chalcopyrite copper indium telluride, uniaxial [100] strain of -1% | DFT-HSE06 | calculated smallest direct gap 1.010 eV | energy relative to the unstrained cell 0.339 meV/atom | uniaxial stress, positive in tension -0.360 GPa; vs experimental value: unstrained CuInTe2 (chalcopyrite, I-42d): band gap = 0.95 eV (298 K)
Hg3Cd5S5Se3 (#156), in the unit cell of Hg3Zn5S5Se3 | DFT-r2SCAN | lowest optical phonon at the zone centre (negative if imaginary) -28.02 cm⁻¹
Ta2NbRu (P4/mmm) | HSEsol+SOC | lowest optical phonon at the zone centre (negative if imaginary) 126.7 cm⁻¹
Ba2AuCu (#160) | optB88-vdW | calculated band gap 0.00 eV
MgScIrSi (F-43m) | DFT-r2SCAN | volume 15.4 Å³/atom
CaRhGeSi2 (#107) | DFT-HSE06 | density of states within about 0.2 eV of the Fermi level 0.305 states/eV per atom | elastic constant C11 86.30 GPa | elastic constant C12 130.0 GPa | elastic constant C13 89.84 GPa | elastic constant C33 171.2 GPa | elastic constant C44 39.25 GPa
Pb4CGe3 (P-4m2), +1.5% biaxial strain in the (001) plane | DFT-PBEsol | volume 28.3 Å³/atom
Lu2NiZn (#225) | DFT-PBEsol (remark: doubtful: two programs disagree under PBEsol) | phonon-limited resistivity at 300 K 20.6 μΩ cm
Pb2SeTe (#166), biaxially strained by -3% in the (0001) plane | DFT-r2SCAN | strain normal to the (0001) plane 3.123 %
In (Cmcm) | vdW-DF-C09 | density of states within about 0.2 eV of the Fermi level 0.456 states/eV per atom | Drude plasma energy (mean over directions) 9.747 eV | resistivity times mean free path, ρλ (mean over directions) 7.781 10⁻¹⁶ Ω m² | energy relative to the I4/mmm structure 3.35 meV/atom; vs experimental value: In (I4/mmm): plasma energy = 10.9 eV (unrestricted Drude plus two-Lorentz fit)
Mg2Cd5STe6 (#160), biaxially strained by +2.4% in the (0001) plane | MS-PBEl | calculated band gap 0.81 eV
SnGeSe4 (C2), -1% uniaxial strain along [100] | DFT-PBEsol | lowest optical phonon at the zone centre (negative if imaginary) 39.44 cm⁻¹
AgBi3O6 (#10) | DFT-r2SCAN (remark: without LO-TO splitting) | highest zone-center phonon frequency 576 cm-1
cesium hydrosulfide (#11) | HSEsol | volume 29.7 Å³/atom
Heusler ZrPd2Al, biaxially strained by +2% in the (001) plane | DFT-PBEsol (remark: without LO-TO splitting) | highest zone-center phonon frequency 260 cm-1
NbIrSi (#216) | DFT-PBEsol | mean electron effective mass 0.20 m_e
KTaF6 (Fm-3m) | r2SCAN+rVV10 | volume 23.1 Å³/atom
Cu3InFe2S6 (#5) | PET-OMat-S (machine-learned potential) (remark: not the ground state) | transverse speed of sound in a polycrystal 2.298 km/s | elastic Debye temperature 285.7 K
BaCoCu2O4 (P4/mmm) | DFT-r2SCAN (remark: doubtful: the run may have ended in a false, metastable or unconverged electronic or spin state) | density of states within about 0.2 eV of the Fermi level 0.680 states/eV per atom | spin polarisation near the Fermi level -77.43 % | largest spin moment on one atom 1.581 μB
FrInTe2 (#194) | DFT-PBEsol | bulk modulus 29 GPa
NaSr2AcTe2Se2 (P2/m), +3% uniaxial strain along [010], other dimensions held | DD-r2SCANH | calculated band gap 2.74 eV
Al3BP3Sb (#38) | DFT-HSE06 | lowest optical phonon at the zone centre (negative if imaginary) 91.17 cm⁻¹
HfSiSe4 (#141) | BEEF-vdW | formation energy -0.66 eV/atom
Mg4RhCd (#123) | DFT-r2SCAN | formation energy -0.24 eV/atom